* willemite-II silicon nitride, biaxial ε_∥ = -1%, (111) plane: SCAN calculated smallest direct gap 4.905 eV; vs expt.: unstrained Si3N4 (cubic spinel, Fd-3m): band gap = 4.8 eV (powder, soft X-ray absorption and emission spectroscopy)
* AuCuFe₂Bi₂ (space group P4̄m2): MACE-MPA-0 (machine-learned potential) (remark: doubtful: it relaxed to a cell whose proportions differ from the given one's by over 8%) volume 18.9 Å³ per atom
* Pb₃SSe₂ (space group P3̄m1): LDA shear modulus (Hill average) 35.63 GPa, Young's modulus (Hill average) 89.58 GPa, elastic constant C11 106.9 GPa, elastic constant C12 31.00 GPa, elastic constant C13 46.99 GPa, elastic constant C33 89.50 GPa
* Nb2CGa MAX phase (space group P63/mmc): r2SCAN lowest optical phonon at the zone centre (negative if imaginary) 83.16 cm⁻¹